First-principles data

intermetallic RbAu in Cmcm, No. 63 by DFT (PBEsol) => cell volume per atom 34.7 Å³ per atom [experimental value: RbAu (Pm-3m): volume 34.41 Å³/atom (293 K, diffraction)]
Rb3Mg2H7 (rubidium magnesium hydride) in I4/mmm, No. 139 by r2SCAN+rVV10 => cell volume per atom 15.5 Å³ per atom
CaH4P2O8 in P-1 by PBE0 => cell volume per atom 10.3 Å³ per atom [experimental value: volume 10.05 Å³/atom (diffraction)]
Ba4SbTe2F7 in R3m, No. 160 by HSE06+D3 => cell volume per atom 22.9 Å³ per atom
TeI4 in I4/mmm, No. 139 by r2SCAN+rVV10 => cell volume per atom 40.6 Å³ per atom
MgGa2Ge2O8 in P2_1, No. 4 by r2SCAN meta-GGA => cell volume per atom 12.6 Å³ per atom
Re3BeAlSi4 in I4mm by r2SCAN meta-GGA => cell volume per atom 12.7 Å³ per atom
BiAlCl6 in P-31c by r2SCAN+rVV10 => cell volume per atom 26.5 Å³ per atom [experimental value: BiAlCl6 (P21/c): volume 29.79 Å³/atom (diffraction)]
tetragonal CaCl2 by r2SCAN+rVV10 => cell volume per atom 28.0 Å³ per atom [experimental value: CaCl2 (Pnnm): volume 28.09 Å³/atom (diffraction)]
RuAsP in Pmn2_1, No. 31 by r2SCAN+rVV10 => cell volume per atom 15.6 Å³ per atom
Zr5Si3O in P6_3/mcm, No. 193 by r2SCAN meta-GGA => cell volume per atom 16.8 Å³ per atom
Ba4Ti3SnO12 in P63mc by r2SCAN+rVV10 => cell volume per atom 13.3 Å³ per atom
ZnZrN2 (zinc zirconium nitride) in P6_3/mmc, No. 194 by r2SCAN meta-GGA => cell volume per atom 14.1 Å³ per atom
PbI2 (lead iodide) in C2/m, No. 12 by r2SCAN+rVV10 => cell volume per atom 40.4 Å³ per atom [experimental value: PbI2 (R-3m): volume 41.84 Å³/atom (diffraction)]
Li3AuN4 (lithium gold nitride) in P-3m1, No. 164 by DFT (PBE) => cell volume per atom 11.2 Å³ per atom
BaGaAl3 in I4mm by DFT (PBEsol) => cell volume per atom 22.3 Å³ per atom
NaCl-type ThC by r2SCAN+rVV10 => cell volume per atom 19.1 Å³ per atom
cubic CdF2 by r2SCAN+rVV10 => cell volume per atom 12.9 Å³ per atom [experimental value: volume 13.03 Å³/atom (diffraction)]
Pb3Te2I2 in C2/m, No. 12 by r2SCAN+rVV10 => cell volume per atom 38.7 Å³ per atom
HgTeF6 in R3, No. 146 by r2SCAN+D4 => cell volume per atom 14.7 Å³ per atom
Cu2ZnHfTe4 (copper zinc hafnium telluride) in P-42m, No. 111 by DFT (PBE) => cell volume per atom 28.8 Å³ per atom
Mg6SbPN2 in R32, No. 155 by r2SCAN meta-GGA => cell volume per atom 15.4 Å³ per atom
CuNbS2 in Pnma by r2SCAN meta-GGA => cell volume per atom 16.6 Å³ per atom
Ba2ZnGaH9 (barium zinc gallium hydride) in R3, No. 146 by DFT (PBE) => cell volume per atom 13.6 Å³ per atom
CsAu4P4 (cesium gold phosphide) in I-4m2, No. 119 by DFT (PBEsol) => cell volume per atom 23.5 Å³ per atom
K2MgGeI6 in R3, No. 146 by r2SCAN+rVV10 => cell volume per atom 38.1 Å³ per atom
ordered Na0.5Li0.5Hg in Cmcm, No. 63 by r2SCAN meta-GGA => cell volume per atom 21.9 Å³ per atom
RbBaAs in P63/mmc by HSE06+D3 => cell volume per atom 32.2 Å³ per atom
NaMgCoH6 in F-43m by r2SCAN meta-GGA => cell volume per atom 9.2 Å³ per atom
BaTeO3 in C2/c, No. 15 by r2SCAN meta-GGA => cell volume per atom 18.9 Å³ per atom [experimental value: BaTeO3 (P21/m): volume 18.76 Å³/atom (diffraction)]
Zr4GeP3 in Pm-3m, No. 221 by r2SCAN meta-GGA => cell volume per atom 19.0 Å³ per atom
TaCBr in Pmmn by r2SCAN+rVV10 => cell volume per atom 20.1 Å³ per atom